Calculated properties

Task: estimate the HSE06@PBE result for GaAlSe3 in Pmn21.
Answer: calculated smallest direct gap 1.491 eV

Q: What does PBE give for a 2D sheet of Sb2Te3 (+1.5% biaxial strain in its plane)?
A: The calculated smallest direct gap is 0.848 eV.

Q: What does MACE-MPA-0 (machine-learned potential) give for Si2GeO6 in C2 (-0.8% biaxial strain in the (010) plane) (remark: without LO-TO splitting)?
A: The ω_max(Γ) is 1082 cm⁻¹.

Q: What does PBE0 give for cubic TiSrO3 (at 4 GPa)?
A: The calculated smallest direct gap is 4.479 eV.
Experimentally, TiSrO3 (perovskite, Pm-3m) at ambient pressure has a smallest direct gap of 3.75 eV (ellipsometry).

Q: What does r2SCAN give for FeSi-type OsSi in P213?
A: The volume is 13.5 Å³/atom.
Experiment gives OsSi (P213) a volume of 13.22 Å³/atom (diffraction).

Task: estimate the MACE-MPA-0 (machine-learned potential) result for PbSiGe2 in Pmm2 (+2.25% shear strain between [100] and [001]).
Answer: energy difference ΔE with respect to the unstrained lattice 1.082 meV/atom and τ_shear 0.581 GPa

Task: estimate the r2SCAN+D3(BJ) result for CdNaSb in Pnma (+2.4% biaxial strain in the (100) plane).
Answer: energy difference ΔE with respect to the unstrained lattice 8.361 meV/atom and average in-plane stress (tensile positive) 2.026 GPa

Task: estimate the WC result for TiHfSr3O7 in I4mm.
Answer: electron band mass 0.64 m_0

Q: What does PBE give for Eu3STe2 in P-3m1 (remark: doubtful)?
A: The volume is 31.3 Å³/atom.

Q: What does LDA+U give for ordered PbZr0.5Ti0.5O3 in Pmm2 (+1% biaxial strain in the (001) plane) (remark: doubtful)?
A: The hole effective mass (harmonic mean over directions) is 0.559 m_0.

Task: estimate the PET-OMAD-S (machine-learned potential) result for ordered Sn0.5Ge0.5 in C2/m (+2.25% biaxial strain in the (001) plane, other dimensions held).
Answer: energy difference ΔE with respect to the unstrained lattice 9.182 meV/atom and average in-plane stress (tensile positive) 2.752 GPa

Task: estimate the TPSS result for Zr4CN3 in Cmmm (+1.5% biaxial strain in the (001) plane).
Answer: electronic DOS in a window of about ±0.2 eV centered on the Fermi energy 0.284 states/eV per atom

Q: What does PBEsol give for Cu4NiCo3 in C2 (+1% biaxial strain in the (100) plane)?
A: The net spin moment is 0.64 μB per atom.

Q: What does rVV10 give for Cd3Sb2 in Pn-3m (remark: doubtful: it includes the strain energy of another functional's geometry)?
A: The formation energy per atom is 0.16 eV per atom.
Experiment gives Cd3Sb2 (phase not stated) a formation enthalpy of -4 kcal/mol.

Task: estimate the HSE03 result for PbSnHf2O6 in P4/mmm.
Answer: calculated smallest direct gap 2.826 eV

Task: estimate the PBE result for Heusler Rh2MnSn in Fm-3m.
Answer: formation energy per atom -0.43 eV per atom

Q: What does SevenNet-l3i5 (machine-learned potential) give for HfMg4Sr in P-6m2?
A: The bulk modulus B0 is 38 GPa.

Q: What does PBEsol give for V2O5 in Cmmm (on the lattice of Ta2O5)?
A: The electronic DOS in a window of about ±0.2 eV centered on the Fermi energy is 0.321 states/eV per atom.

Q: What does PBEsol give for GaIn2P3 in Imm2?
A: The calculated energy gap is 0.81 eV.

Q: What does r2SCAN+rVV10 give for RhRu5 in P-3m1?
A: The volume is 13.5 Å³/atom.

Q: What does HSE06@PBE give for SiO2 in Cc?
A: The calculated energy gap is 7.53 eV.
As measured, SiO2 (phase not stated) has a band gap of 9.0 eV (300 K).

Q: What does HSE06@PBE give for WCaBa2S6 in I4/m (+2% biaxial strain in the (100) plane) (remark: doubtful: the step to a band edge, which was taken from another method's bands, may not hold here)?
A: The calculated energy gap is 1.10 eV.

Q: What does vdW-DF give for CdHgI4 in P-4m2?
A: The calculated energy gap is 1.57 eV.

Q: What does SCAN give for KAs4O6I in P6/mmm (+1% biaxial strain in the (0001) plane)?
A: The hole effective mass (harmonic mean over directions) is 1.132 m_0.